Computed values

compound	experiment	method	cell volume per atom [Å³/atom]
Pt (platinum)	volume 15.09 Å³/atom (diffraction)	EAM (force field)	15.7